Formula & Symmetry & System & experiment & Theory & Remark & Result \\
\hline
ordered W$_{0.5}$Mo$_{0.5}$Al$_5$ & P312 & +6.75% shear strain between [11-20] and [1-100] & - & GGA-PBEsol & - & D(E) averaged from about 0.4 eV below to about 0.4 eV above E$_F$ 0.207 states/eV per atom; shear stress component 6.190 GPa \\
RuCoNi$_2$Si$_8$ & R3m & +0.75% shear strain between [1-100] and [0001] & - & GGA-PBEsol & - & D(E) averaged from about 0.4 eV below to about 0.4 eV above E$_F$ 0.277 states/eV per atom; E$_{strain}$ 0.131 meV per atom; shear stress component 0.432 GPa \\
tetragonal Pt$_3$Al & P4/mbm & - & - & LDA & - & D(E) averaged from about 0.4 eV below to about 0.4 eV above E$_F$ 0.528 states/eV per atom \\
Mn2Au & Cmcm & - & Mn2Au (tetragonal I4/mmm): ordered moment = 4 μB (for Mn, neutron powder diffraction) & WC & - & D(E) averaged from about 0.4 eV below to about 0.4 eV above E$_F$ 1.052 states/eV per atom; largest local magnetic moment (spin contribution) 3.097 μ_B \\
CuV$_2$S$_4$ & Fd$\bar{3}$m & at 4.5 GPa & - & LDA & - & D(E) averaged from about 0.4 eV below to about 0.4 eV above E$_F$ 0.763 states/eV per atom; largest local magnetic moment (spin contribution) 0.000 μ_B \\
rock-salt LaS & - & - & - & GGA-PBE & - & D(E) averaged from about 0.4 eV below to about 0.4 eV above E$_F$ 0.541 states/eV per atom \\
Zr$_2$Ni$_2$ZnGe & Amm2 & -1% uniaxial strain along [010] & - & GGA-PBE & - & D(E) averaged from about 0.4 eV below to about 0.4 eV above E$_F$ 0.979 states/eV per atom; degree of spin polarisation around E$_F$ 8.05 %; largest local magnetic moment (spin contribution) 0.316 μ_B; E$_{strain}$ 0.914 meV per atom; stress along the uniaxial loading direction (positive for tension) -1.844 GPa \\
PbSi$_2$ & Cm & - & - & GGA-PBE & - & D(E) averaged from about 0.4 eV below to about 0.4 eV above E$_F$ 0.234 states/eV per atom \\
TiPO4 & Cmcm & +1% biaxial strain in the (010) plane, other dimensions held & - & PBE+U & doubtful & D(E) averaged from about 0.4 eV below to about 0.4 eV above E$_F$ 0.116 states/eV per atom \\
InB$_2$As$_3$ & P$\bar{3}$m1 & at 4.5 GPa & - & LDA & - & D(E) averaged from about 0.4 eV below to about 0.4 eV above E$_F$ 0.355 states/eV per atom \\
TaTi$_2$C$_2$Si & P3m1 & - & - & LDA & - & D(E) averaged from about 0.4 eV below to about 0.4 eV above E$_F$ 0.332 states/eV per atom \\
NbMo$_3$S$_7$Se & P3m1 & at 2 GPa & - & GFN1-xTB (tight binding) & - & D(E) averaged from about 0.4 eV below to about 0.4 eV above E$_F$ 0.286 states/eV per atom \\